{"compound": "Lu2Hf4O11", "space_group": "Cm", "method": "DD-r²SCANH with spin-orbit coupling", "DD-r²SCANH direct–fundamental gap difference E_g,dir − E_g [eV]": 0.27}
{"compound": "UBe₂Ge₂ (uranium beryllium germanide)", "space_group": "I4/mmm, no. 139", "method": "PBE", "max. atomic moment [μ_B]": 1.98, "spontaneous magnetization [T]": 0.34, "spin polarization ratio at the Fermi energy (absolute value) [%]": 70, "energy by which FM order is favored over the best competing order [meV per magnetic atom]": 10}
{"compound": "CuBe4Al", "space_group": "P63mc", "method": "r²SCAN", "bulk elastic modulus [GPa]": 132}
{"compound": "barytocalcite barium calcium carbonate", "expt.": "density = 3.71 g/cm³ (barytocalcite)", "method": "r²SCAN", "mass density [g/cm3]": 3.70, "E_hull (compound itself excluded from the hull) [meV atom⁻¹]": -3, "cohesive energy (E_coh) [eV per atom]": 6.08}
{"compound": "Fe₆ZnInN₂ (iron zinc indium nitride)", "space_group": "R-3m, no. 166", "method": "r²SCAN", "V/N [Å³/atom]": 11.6}
{"compound": "HfOsSi", "space_group": "P4/nmm", "method": "r²SCAN", "ΔE_f [eV per atom]": -0.68}
{"compound": "TiTaN₂ (titanium tantalum nitride)", "space_group": "P6₃/mmc, no. 194", "system": "without spin polarization", "method": "r²SCAN", "mass density [g/cm3]": 10.35, "cohesive energy (E_coh) [eV per atom]": 7.03, "density of states at the Fermi energy [per eV per atom]": 0.47}
{"compound": "silica", "space_group": "Ima2, no. 46", "expt.": "SiO2 (P42/mnm): optical gap = 8.75 eV (single crystal, 290 K, optical absorption threshold); SiO2 (α tridymite, C2/c): density = 2270 kg/m³", "method": "r²SCAN0", "computed minimum direct band gap [eV]": 8.50, "mass density [g/cm3]": 2.16}
{"compound": "Rb₂MnCrO₄ (rubidium manganese chromium oxide)", "space_group": "Pc, no. 7", "method": "r²SCAN", "max. atomic moment [μ_B]": 3.81, "spontaneous magnetization [T]": 0.25}
{"compound": "LiYbBi intermetallic", "space_group": "Pnma, no. 62", "method": "r²SCAN+rVV10", "V/N [Å³/atom]": 24.7}
{"compound": "orthorhombic bismuth sulfide", "expt.": "formation enthalpy = -143.1 kJ/mol (298 K, tabulated standard enthalpy of formation)", "method": "r²SCAN", "ΔE_f [eV per atom]": -0.43}
{"compound": "TaW₃B₄ (tantalum tungsten boride)", "space_group": "Pm, no. 6", "method": "r²SCAN", "ΔE_f [eV per atom]": -0.50}
{"compound": "Cs2NiCl6", "space_group": "Fm-3m", "method": "r²SCAN+rVV10", "net magnetization [μ_B/atom]": 0.00}
{"compound": "ThMnCoSi₂ (thorium manganese cobalt silicide)", "space_group": "I4/mmm, no. 139", "method": "r²SCAN", "max. atomic moment [μ_B]": 3.48, "spontaneous magnetization [T]": 0.00, "spin polarization ratio at the Fermi energy (absolute value) [%]": 0.0, "energy by which FM order is favored over the best competing order [meV per magnetic atom]": -40}
{"compound": "K2BeC4", "space_group": "I-42d", "method": "HSE06", "computed minimum direct band gap [eV]": 4.80}
{"compound": "SrAg₂GeO₄", "space_group": "I222, no. 23", "method": "HSE06", "computed energy band gap [eV]": 1.10}
{"compound": "GdNi₃IrB (gadolinium nickel iridium boride)", "space_group": "P6/mmm, no. 191", "method": "r²SCAN", "V/N [Å³/atom]": 13.0}
{"compound": "hexagonal lithium iodide", "expt.": "LiI (Fm-3m): volume = 27.00 Å³/atom (diffraction)", "method": "PBE", "V/N [Å³/atom]": 33.4}
{"compound": "ScCrFeSi₂ (scandium chromium iron silicide)", "space_group": "I-4m2, no. 119", "method": "r²SCAN", "max. atomic moment [μ_B]": 2.06, "spontaneous magnetization [T]": 0.00, "spin polarization ratio at the Fermi energy (absolute value) [%]": 0.0, "energy by which FM order is favored over the best competing order [meV per magnetic atom]": -39}
{"compound": "Ca₉FeO₁₀ (calcium iron oxide)", "space_group": "R-3m, no. 166", "system": "double counting: following, kelvin: 600", "method": "PBEsol+DMFT at 600 K", "relative DMFT spectral weight of the magnetic ions at the poorer gap edge (taken as 0 for no gap or a gap set by a wide band) [%]": 11}
{"compound": "Ag₂GeTe₃", "space_group": "Cc, no. 9", "method": "r²SCAN", "mass density [g/cm3]": 5.94, "E_hull (compound itself excluded from the hull) [meV atom⁻¹]": -24, "cohesive energy (E_coh) [eV per atom]": 2.83}
{"compound": "gallium-I", "method": "r²SCAN", "net magnetization [μ_B/atom]": 0.00}
{"compound": "C14 V₂Ta", "method": "r²SCAN", "mass density [g/cm3]": 10.50, "E_hull (compound itself excluded from the hull) [meV atom⁻¹]": -70, "cohesive energy (E_coh) [eV per atom]": 5.90, "density of states at the Fermi energy [per eV per atom]": 0.75}
{"compound": "KCrVF6", "space_group": "F-43m", "method": "PBE", "V/N [Å³/atom]": 14.3}
{"compound": "CdSe", "space_group": "Fm-3m", "expt.": "CdSe (wurtzite, P63mc): density = 5.6738 g/cm³ (298 K, X-ray density)", "method": "PBEsol", "mass density [g/cm3]": 7.13, "density of states at the Fermi energy [per eV per atom]": 0.27}
{"compound": "Mn₃Ga₂O₈ (manganese gallium oxide)", "space_group": "P-1, no. 2", "method": "r²SCAN", "computed energy band gap [eV]": 0.00}
{"compound": "LaCaIO₆", "space_group": "P-31c, no. 163", "method": "PBE", "net magnetization [μ_B/atom]": 0.00}
{"compound": "CoNaIO₆", "space_group": "P312, no. 149", "method": "r²SCAN+U", "mass density [g/cm3]": 4.60, "E_hull (compound itself excluded from the hull) [meV atom⁻¹]": 24}
{"compound": "Ca2MnCuSi2", "space_group": "P-4m2", "method": "r²SCAN", "net magnetization [μ_B/atom]": 0.67}
{"compound": "Ag₂GeTe₂", "space_group": "P-3m1, no. 164", "method": "PBE", "ΔE_f [eV per atom]": -0.05}
{"compound": "Ba₂DyBiO₆ (barium dysprosium bismuth oxide)", "space_group": "Fm-3m, no. 225", "expt.": "volume = 15.81 Å³/atom (diffraction)", "method": "r²SCAN", "V/N [Å³/atom]": 15.9}
{"compound": "thallium chloride", "space_group": "P6₃/mmc, no. 194", "expt.": "TlCl (Pm-3m): formation enthalpy = -204.9 kJ/mol (298 K)", "method": "r²SCAN", "ΔE_f [eV per atom]": -1.16}